DFT results

magnesium arsenide (space group C2/m, No. 12) / PBEsol / V/N 21.0 Å³/atom; vs measured: Mg3As2 (Pn-3m): volume = 22.70 Å³/atom (diffraction)
AlB2-type ScB2 (space group P6/mmm), +1.5% shear strain between [11-20] and [0001] / PBEsol / electron-phonon coupling constant λ 0.304 / mean free path of electrons at 300 K 13.78 nm
rock-salt lithium bromide (space group Fm-3m, No. 225), pressure: 10 GPa / PET-OMAD-S (machine-learned potential) / Hill shear modulus 35.00 GPa / Hill-averaged Young's modulus 91.18 GPa / stiffness matrix element C11 144.0 GPa / stiffness matrix element C12 43.58 GPa / stiffness matrix element C44 27.39 GPa / ν$_H$ 0.303; vs measured: LiBr (NaCl structure, Fm-3m) at ambient pressure: Young's modulus = 37.67 GPa (polycrystal, 298 K, Voigt-Reuss-Hill average of single-crystal constants, from single-crystal elastic constants); LiBr (rock salt, Fm-3m) at ambient pressure: shear modulus = 15.06 GPa (295 K, Hill average of single-crystal elastic constants, ultrasonic pulse), C12 = 18.8 GPa (single crystal), C44 = 19.1 GPa (single crystal), Poisson's ratio = 0.259 (300 K, Hill average of single-crystal elastic constants, ultrasonic pulse); LiBr (rocksalt, Fm-3m) at ambient pressure: C11 = 39.4 GPa
BeCu$_2$S$_2$ (space group I4/mmm, No. 139) / PBEsol / density of electronic states g(E) within roughly 0.2 eV on either side of the Fermi level 0.288 states/eV per atom